Simulation summary

PBEsol predicts that ZrTi2ZnIn2 (I4/mmm, no. 139) has a lowest optical phonon at the zone centre (negative if imaginary) of 76.58 cm⁻¹.

PET-OMat-S (machine-learned potential) gives BeCd4Se3Te2 (Imm2, no. 44) (at 3 gigapascals) (remark: without LO-TO splitting) a highest zone-center phonon of 449 cm⁻¹.

PBEsol predicts that InGa6P7 (R3m) (-1% biaxial strain in the (0001) plane) has a volume of 20.5 Å³ per atom.

r2SCAN+D4 gives grossite (calcium dialuminate) a mean electronic relative permittivity of 2.683 and a long-wavelength refractive index (mean over directions) of 1.638. As measured, it has a refractive index of 1.64 (single crystal, approximate, 0.4% Nd).

rSCAN predicts that Ti2TaSi6 (C222, no. 21) (remark: doubtful: it includes the strain energy of another functional's geometry) has a formation energy of -0.51 eV per atom.

r²SCAN predicts that Au2ZnSiS4 (Pmn21, no. 31) ((001) biaxial strain, ε∥ = -3.6%, ε⊥ = 0) (remark: without LO-TO splitting) has a highest zone-center phonon of 536 cm⁻¹.

HSE06 gives Y2NiAuC (P4/mmm, no. 123) a calculated band gap of 0.00 eV.

r2SCANh predicts that m-lanthanum niobate (+1% (010) biaxial strain) has a calculated smallest direct gap of 5.203 eV. Experimentally, LaNbO4 (C2/c) has an optical gap of 4.35 eV (from a fit that allows for excitons, at an unstated temperature, by diffuse reflectance, on a powder).

r²SCAN predicts that Ag2ZnGeS3Te (Cm, no. 8) has a lowest optical phonon at the zone centre (negative if imaginary) of 43.87 cm⁻¹.

LDA+SOC gives Al2PAs (P3m1, no. 156) (-1.2% (0001) biaxial strain) a calculated smallest direct gap of 1.940 eV.

PET-OMat-S (machine-learned potential) predicts that Cu2RhAl3 (Cmmm, no. 65) (remark: without LO-TO splitting) has a highest zone-center phonon of 320 cm⁻¹.

optPBE-vdW gives SnGe2C (Pmm2, no. 25) a density of states within about 0.4 eV of the Fermi level of 0.331 states/eV per atom.

r²SCAN predicts that NbMo (Imma) has a bulk modulus of 223 GPa.

LDA gives tin sesquioxide (C2/m, no. 12) (+2% (001) biaxial strain) a volume of 15.1 Å³ per atom.

PET-OMAD-S (machine-learned potential) gives Li3YP2 (P-3m1) a lowest optical phonon at the zone centre (negative if imaginary) of 169.4 cm⁻¹.

r2SCAN+rVV10 predicts that Sc3RhNi2 (P4/mmm) has a density of states within about 0.2 eV of the Fermi level of 0.549 states/eV per atom.

HSE06 predicts that MgLu2IrO6 (R-3, no. 148) has a formation energy of -2.53 eV per atom.

HSE06 predicts that AuInPd2 (P4mm, no. 99) (remark: without LO-TO splitting) has a highest zone-center phonon of 171 cm⁻¹.

PET-OMat-S+D3(BJ) (machine-learned potential) gives InAl4Sb5 (Cm, no. 8) a lowest optical phonon at the zone centre (negative if imaginary) of 40.83 cm⁻¹.

HSE06 predicts that WPt2Cu (P4/mmm, no. 123) (-1.5% (100) biaxial strain) has a volume of 14.1 Å³ per atom.

M06-HF gives Li2LaRhO4 (P2/m, no. 10) a calculated band gap of 10.95 eV.

DD-r2SCANH gives MgZnCd2Te4 (Cm, no. 8) (-3% (010) biaxial strain) a calculated smallest direct gap of 2.233 eV.

PBEsol gives BaAg2SiSe3S (Cm, no. 8) (remark: doubtful) a mean electronic relative permittivity of 7.670 and a long-wavelength refractive index (mean over directions) of 2.769.

PBEsol gives stannite Cu2HgSnSe4 (I-42m, no. 121) (shear strain of +3% between the [001] and [110] directions) (remark: without LO-TO splitting) a highest zone-center phonon of 224 cm⁻¹.